r2SCANh predicts that In2Si2O7 (P21/c) has a computed electronic band gap of 4.54 eV. r2SCAN predicts that rhombohedral La3B3N (R3m) has a total magnetic moment per atom of 0.14 μB per atom. r2SCAN predicts that triclinic Zr16O7N17 (P1) (slab: large) has a F adsorption energy (r2SCAN) of -0.71 eV. r2SCAN gives Ag3TaS4 (P-43m) a V/N of 23.6 Å^3/atom. In the lab, LuNi (Pnma) shows a formation enthalpy of -95 kJ/mol (give or take 0.023, by high-temperature direct synthesis calorimetry). r2SCAN gives orthorhombic LuNi (Pnma) an E_f of -0.44 eV atom⁻¹. an estimate of Ce³⁺'s light (PBEsol ΔSCF and a learned potential's force constants) gives monoclinic NaGdI4 (P2/m) an estimated Stokes shift for trivalent cerium of 0.21 eV and a predicted full width at half maximum of each of the two Ce³⁺ emission sub-bands at room temperature of 177 meV. G0W0@r2SCAN predicts that rhombohedral AlSbO3 (R-3) has a computed Eg (G0W0) of 4.99 eV. r2SCAN+U predicts that orthorhombic Ti3VO8 (C222) has a computed electronic band gap of 1.26 eV. PBEsol gives Rh2InGe2 (P-3m1) a V/N of 17.0 Å^3/atom. r2SCAN+rVV10 gives triclinic CuAlCOCl4 (P-1) a modulus of rigidity of 5 GPa and a Young modulus of 12 GPa. r2SCAN+rVV10 gives tetragonal Ta18As5Se4 (P4/nmm) a total magnetic moment per atom of 0.00 μB per atom. r2SCAN+rVV10 gives trigonal Cs2Hf6P3Te6 (P-31m) a bulk modulus of 49 GPa.